How well do first-principles methods describe MgGd4Rh (F-43m)?

Lattice constant a: calculated: PBE+U 13.94 Å | lab: 13.808 Å (single crystal, single-crystal X-ray diffraction)